r2SCAN meta-GGA run on hexagonal Al2AgTi (P-6m2, no. 187) finished: elastic constant C13 = 68.18 GPa, elastic constant C33 = 231.9 GPa, elastic constant C44 = 71.77 GPa, Poisson's ratio (Hill average) = 0.256, longitudinal speed of sound in a polycrystal = 6.170 km/s, transverse speed of sound in a polycrystal = 3.535 km/s
DFT (PBEsol) run on tetragonal HgBeS2 (P-4m2, no. 115) finished: elastic constant C13 = 64.54 GPa, elastic constant C33 = 118.8 GPa, elastic constant C44 = 40.86 GPa, Poisson's ratio (Hill average) = 0.319, longitudinal speed of sound in a polycrystal = 4.454 km/s, transverse speed of sound in a polycrystal = 2.295 km/s
DFT (PBEsol) run on GaYN2 (P-4m2) finished: elastic constant C13 = 119.7 GPa, elastic constant C33 = 171.6 GPa, elastic constant C44 = 27.05 GPa, Poisson's ratio (Hill average) = 0.390, longitudinal speed of sound in a polycrystal = 5.817 km/s, transverse speed of sound in a polycrystal = 2.474 km/s
DFT (PBEsol) run on trigonal AlCuNi (P3m1, no. 156) finished: elastic constant C13 = 97.01 GPa, elastic constant C33 = 306.4 GPa, elastic constant C44 = 58.93 GPa, Drude plasma energy (mean over directions) = 5.897 eV, Drude plasma energy (in the basal plane) = 5.350 eV, Drude plasma energy (along c) = 6.862 eV
DFT (PBEsol) run on rhombohedral B2PSb (R3m, no. 160), -1.5% uniaxial strain along [0001] finished: elastic constant C13 = 49.88 GPa, elastic constant C33 = 336.3 GPa, elastic constant C44 = 101.5 GPa, energy relative to the unstrained cell = 3.270 meV/atom, uniaxial stress, positive in tension = -4.764 GPa, Poisson's ratio (Hill average) = 0.178
DFT (PBEsol) run on 2H-AlN, at 3 GPa finished: elastic constant C13 = 118.9 GPa, elastic constant C33 = 366.3 GPa, elastic constant C44 = 111.7 GPa, Poisson's ratio (Hill average) = 0.264, longitudinal speed of sound in a polycrystal = 10.64 km/s, transverse speed of sound in a polycrystal = 6.022 km/s; vs lab value: AlN (P63mc) at ambient pressure: C13 98.9 GPa (single crystal, 300 K), C33 389 GPa, C44 125 GPa, Poisson's ratio 0.26, longitudinal speed of sound 10400 m/s (single crystal, thickness extensional mode); AlN (wurtzite, P63mc) at ambient pressure: transverse speed of sound 6333 m/s
DFT (PBEsol) run on rhombohedral VZrN2 (R-3m, no. 166) finished: elastic constant C13 = 208.6 GPa, elastic constant C33 = 468.5 GPa, elastic constant C44 = 208.9 GPa, Poisson's ratio (Hill average) = 0.260, longitudinal speed of sound in a polycrystal = 8.540 km/s, transverse speed of sound in a polycrystal = 4.862 km/s
DFT (PBEsol) run on tetragonal Zn3STe2 (I-4m2, no. 119) finished: elastic constant C13 = 46.05 GPa, elastic constant C33 = 77.88 GPa, elastic constant C44 = 34.65 GPa, Poisson's ratio (Hill average) = 0.301, longitudinal speed of sound in a polycrystal = 4.150 km/s, transverse speed of sound in a polycrystal = 2.212 km/s
DFT (PBEsol) run on trigonal HfMoC2 (P-3m1, no. 164) finished: elastic constant C13 = 179.0 GPa, elastic constant C33 = 622.5 GPa, elastic constant C44 = 126.4 GPa, Poisson's ratio (Hill average) = 0.265, longitudinal speed of sound in a polycrystal = 6.765 km/s, transverse speed of sound in a polycrystal = 3.828 km/s
DFT (PBEsol) run on rhombohedral WVCP (R3m, no. 160) finished: elastic constant C13 = 185.1 GPa, elastic constant C33 = 399.2 GPa, elastic constant C44 = 101.3 GPa, Drude plasma energy (mean over directions) = 4.095 eV, Drude plasma energy (in the basal plane) = 4.391 eV, Drude plasma energy (along c) = 3.428 eV
DFT (PBEsol) run on tetragonal VTiC2 (P4/mmm, no. 123) finished: elastic constant C13 = 122.2 GPa, elastic constant C33 = 655.9 GPa, elastic constant C44 = 191.6 GPa, Poisson's ratio (Hill average) = 0.208, longitudinal speed of sound in a polycrystal = 10.28 km/s, transverse speed of sound in a polycrystal = 6.244 km/s
DFT (PBEsol) run on trigonal AlCu2Ag (P-3m1, no. 164) finished: elastic constant C13 = 90.31 GPa, elastic constant C33 = 239.6 GPa, elastic constant C44 = 46.80 GPa, Drude plasma energy (mean over directions) = 7.282 eV, Drude plasma energy (in the basal plane) = 7.410 eV, Drude plasma energy (along c) = 7.018 eV
DFT (PBEsol) run on rhombohedral B2AsSb (R3m, no. 160), -3% uniaxial strain along [0001] finished: elastic constant C13 = 54.12 GPa, elastic constant C33 = 314.0 GPa, elastic constant C44 = 99.05 GPa, energy relative to the unstrained cell = 12.90 meV/atom, uniaxial stress, positive in tension = -8.778 GPa, Poisson's ratio (Hill average) = 0.185
DFT (PBEsol) run on L10 PtZn (P4/mmm) finished: elastic constant C13 = 174.7 GPa, elastic constant C33 = 241.3 GPa, elastic constant C44 = 91.02 GPa, Poisson's ratio (Hill average) = 0.338, longitudinal speed of sound in a polycrystal = 4.428 km/s, transverse speed of sound in a polycrystal = 2.190 km/s
DFT (PBEsol) run on rhombohedral ZnGeN2 (R-3m, no. 166), +1.2% biaxial strain in the (0001) plane finished: elastic constant C13 = 87.48 GPa, elastic constant C33 = 397.6 GPa, elastic constant C44 = 49.45 GPa, energy relative to the unstrained cell = 3.867 meV/atom, mean in-plane stress, positive in tension = 6.043 GPa, Poisson's ratio (Hill average) = 0.299
DFT (PBEsol) run on tetragonal GaLiSe2 (I-42d, no. 122) finished: elastic constant C13 = 34.24 GPa, elastic constant C33 = 53.07 GPa, elastic constant C44 = 26.30 GPa, Poisson's ratio (Hill average) = 0.309, longitudinal speed of sound in a polycrystal = 3.815 km/s, transverse speed of sound in a polycrystal = 2.007 km/s